Formula; Space group; Case; Method; Remark; Bulk modulus B [GPa]; lab value
LiTlIn2C2; P-6m2; -; GGA-PBEsol; -; 41; -
rhombohedral Cu2 O6 Ti1 W1; R3; -; PET-OMAD-S (machine-learned potential); doubtful; 220; -
cubic Al1 Mo1 Os2; Fm-3m; -; GGA-PBEsol; -; 298; -
trigonal Hf1 S1 Se1; P3m1; -; PBE+D3(BJ); -; 37; -
Cs2ReCl6; Fm-3m; -; r²SCAN; -; 13; -
orthorhombic Nb1 O4 Sc1; Cmmm; -; MACE-MPA-0 (machine-learned potential); -; 173; -
trigonal C3 Ge2 Pb1; P3m1; -; MACE-MPA-0 (machine-learned potential); doubtful: it relaxed to a cell whose proportions differ from the given one's by over 8%; 80; -
CsCl-type NiSi; -; -; GGA-PBE; -; 175; NiSi (Pnma): bulk modulus = 165 GPa (powder, 300 K, synchrotron X-ray diffraction in a diamond anvil cell)
cubic Al2 Pt1 Ti1; Fm-3m; -; PET-OMat-S (machine-learned potential); -; 137; -
trigonal Co2 Pt1 Si6; P-3m1; -; PET-OMat-S (machine-learned potential); -; 146; -
Sc5YN6; C2/m; -; GGA-PBEsol; -; 203; -
rhombohedral Mg1 Pb1 Se1 Te1; R3m; -; PET-OMat-S (machine-learned potential); -; 44; -
rock-salt ScN; Fm-3m; -; r²SCAN+rVV10; -; 217; bulk modulus = 221 GPa (powder, synchrotron XRD in a diamond anvil cell to 53.9 GPa)
trigonal O6 Th1 Zr2; P-31m; -; SevenNet-0 (machine-learned potential); -; 154; -
orthorhombic F4 Mn1 Ni1; Cmmm; -; PET-OMat-S (machine-learned potential); not the ground state; 94; -
orthorhombic As1 Fe1 I1; Pmn21; -; r²SCAN; -; 82; -
TaSbO5; Amm2; -; MACE-MPA-0+D3(BJ) (machine-learned potential); -; 189; -
Cd5S3Se2; I-4m2; -; Stillinger-Weber (force field); -; 58; -
trigonal Hg3 S2 Se1; P3m1; pressurized to 3 GPa; GGA-PBEsol; -; 71; -
hexagonal N1 Ta1; P63mc; -; r²SCAN; -; 263; N1 Ta1 (P-6m2): bulk modulus = 351 GPa (powder, in situ high-pressure X-ray diffraction)
hexagonal Li1 Rb1 S1; P63/mmc; using the KLiS cell parameters; GGA-PBEsol; -; 42; -
B2 ScCu; Pm-3m; -; MACE-MPA-0 (machine-learned potential); -; 79; -
PbZn2N2; P-3m1; -; GGA-PBEsol; -; 122; -
hcp In; P63/mmc; -; GGA-PBEsol; -; 43; In (tetragonal, I4/mmm): bulk modulus = 41.1 GPa (298 K)